At the PBE level, ordered Ga0.5Al0.5Sb (space group P-4m2, No. 115) shows a lowest optical-branch frequency at the BZ center (negative for an imaginary mode) of 58.87 cm^-1. According to PBE+D3(BJ), ordered MoSe0.5Te1.5 (space group P3m1, No. 156) has a theoretical minimum vertical band gap of 0.920 eV. At the PBEsol level, Mg6S5Se (space group P3m1) (remark: without LO-TO splitting) shows a maximum zone-center phonon frequency (no LO-TO splitting) of 407 cm^-1. According to PBE, SnCSi6 (space group P-42m) (+2.25% uniaxial strain along [001], other dimensions held) has a ΔE vs. the undeformed cell of 4.121 meV/atom and a uniaxial stress (+ tensile, − compressive) of 3.072 GPa. At the PET-OMAD-S (machine-learned potential) level, ordered HgTe0.25Se0.75 (space group P-43m, No. 215) shows a mean atomic volume of 30.3 Å3/atom. According to HSE06@PBE, Cd2STe (space group P-4m2) has a theoretical E_gap of 1.16 eV. At the LDA level, CoPd3Ni2 (space group Amm2) (remark: doubtful: it includes the strain energy of another functional's geometry) shows an E_form of 0.11 eV per atom. According to r²SCAN, LaPt3Ga2 intermetallic (space group P6/mmm, No. 191) (+2% biaxial strain in the (0001) plane) has a near-Fermi-level density of states (DOS, window half-width ≈ 0.2 eV) of 0.358 states/eV per atom, a ΔE vs. the undeformed cell of 11.79 meV/atom and a mean biaxial stress (tension positive) of 4.925 GPa. At the PBE level, RbLaSn2S6 (space group P4/mmm) shows a mean atomic volume of 26.2 Å3/atom. At the PET-OMAD-S (machine-learned potential) level, MgHg2S2Se (space group P3m1, No. 156) shows a bulk modulus K of 54 GPa. According to PBEsol+D3(BJ), rubidium bromide (space group Pm-3m, No. 221) (+1% biaxial strain in the (001) plane) has a static dielectric constant ε0 of 6.8. As measured, unstrained RbBr (Fm-3m) has a static permittivity of 4.87. At the PBEsol level, the tantalum niobium tungsten carbide Ta2NbW2C5 (space group R-3m, No. 166) (at 2.5 GPa) shows a near-Fermi-level density of states (DOS, window half-width ≈ 0.2 eV) of 0.320 states/eV per atom. According to PBEsol, antimony (space group P4/mmm, No. 123) has a mean atomic volume of 28.7 Å3/atom. In the lab, Sb (R-3m) shows a volume of 30.21 Å³/atom (299 K, diffraction). According to LDA, calcite-type iron borate (+0.8% uniaxial strain along [0001]) (remark: not the ground state) has a near-Fermi-level density of states (DOS, window half-width ≈ 0.2 eV) of 0.382 states/eV per atom, a spin polarisation in the vicinity of the Fermi level of -27.11 % and a largest single-site spin moment (m_max) of 4.178 μB. Experiment gives unstrained FeBO3 (R-3c) an ordered moment of 4.7 μB (for Fe, 77 K). According to PBE, ordered Cs0.5Na0.5F (space group R-3m, No. 166) (+1.5% biaxial strain in the (0001) plane, other dimensions held) has an effective mass of electrons of 0.45 m_e. According to LDA+U, anatase titanium dioxide (space group I41/amd, No. 141) (-0.8% biaxial strain in the (100) plane) has an effective mass of electrons of 0.60 m_e. When unstrained TiO2 (anatase, I41/amd) is measured, the electron mass is 1 m_e (approximate). According to PBEsol, Ag3Pt intermetallic (space group Pm-3m, No. 221) (+0.75% biaxial strain in the (001) plane) has a mean atomic volume of 16.2 Å3/atom. At the PBE level, zinc germanium phosphide (space group R3m, No. 160) shows a near-Fermi-level density of states (DOS, window half-width ≈ 0.2 eV) of 0.128 states/eV per atom. At the LDA level, a 2D sheet of zirconium tin sulfide ZrSnS4 (-1% uniaxial strain in its plane, at right angles to a shortest lattice vector) shows a ΔE vs. the undeformed cell of 0.789 meV/atom and a uniaxial stress (tension positive) of -0.579 N/m. At the PBEsol level, Ti3W3Ru7 (space group R3m) (+2.4% biaxial strain in the (0001) plane, other dimensions held) shows a theoretical E_gap of 0.00 eV. At the PBE level, ScFeRh intermetallic (space group Imma, No. 74) shows an a of 4.823 Å, a unit-cell parameter b of 5.386 Å, a unit-cell parameter c of 7.146 Å, a D_calc of 7.289 g cm⁻³, a mean nearest-neighbour distance of 2.614 Å and a shortest center-to-vertex distance in the Fe coordination polyhedron of 2.411 Å. According to PBE, ScBiMn2O6 (space group R3) has a largest single-site spin moment (m_max) of 3.470 μB. According to PBE0@PBE, a 2D sheet of aluminum nitride (+1.6% uniaxial strain along a shortest lattice vector, other dimensions held) has an electron affinity χ of 1.87 eV. According to r2SCAN+SOC, NbSi5C6 (space group P3m1, No. 156) has an E_form of -0.20 eV per atom. According to PBEsol, ZnSiPSb (space group I212121, No. 24) has a D_calc of 4.528 g cm⁻³, a mean nearest-neighbour distance of 2.387 Å, an a of 5.626 Å, a unit-cell parameter b of 5.719 Å, a unit-cell parameter c of 11.22 Å and a mean Si-site bond distance (CN = 4) of 2.422 Å. According to PBE, copper(I) chloride (space group I41/amd, No. 141) (+1.6% uniaxial strain along [100]) has a ΔE vs. the undeformed cell of 0.263 meV/atom and a uniaxial stress (+ tensile, − compressive) of 0.228 GPa. At the PBEsol level, chalcopyrite copper gallium diselenide (space group I-42d, No. 122) (at 6 GPa) (remark: without LO-TO splitting) shows a maximum zone-center phonon frequency (no LO-TO splitting) of 273 cm^-1. As measured, CuGaSe2 (chalcopyrite, I-42d) at ambient pressure has a highest zone-centre phonon of 273 cm⁻¹ (single crystal, E mode, Raman). According to PBEsol, In2BAlN4 (space group I-4, No. 82) (+1% biaxial strain in the (001) plane) has a mean atomic volume of 11.2 Å3/atom. At the PBE+D3(BJ) level, B2NP (space group P3m1, No. 156) (at 6 GPa) shows a volume change of -7.879 %. At the MACE-MPA-0 (machine-learned potential) level, olivine lithium iron arsenate shows a lowest optical-branch frequency at the BZ center (negative for an imaginary mode) of 37.58 cm^-1. According to PBEsol, TiSiC2 (space group R3m, No. 160) (-1.6% uniaxial strain along [0001]) has a mean strain normal to the load axis of 0.375 %. At the HSE06@PBE level, BaAlSiH (space group P3m1, No. 156) (-1% biaxial strain in the (0001) plane) shows a theoretical E_gap of 1.20 eV.